When SnO2 (P42/mnm) is measured, the volume is 11.91 Å³/atom (diffraction). According to vdW-DF-cx, cassiterite (tin dioxide) has a cell volume per atom of 12 A^3/atom.

In the lab, Pb2V2O11Se2 (P-1) shows a volume of 14.04 Å³/atom (293 K, diffraction). At the GGA-PBE level, Pb2V2O11Se2 (P-1, No. 2) shows a cell volume per atom of 15 A^3/atom.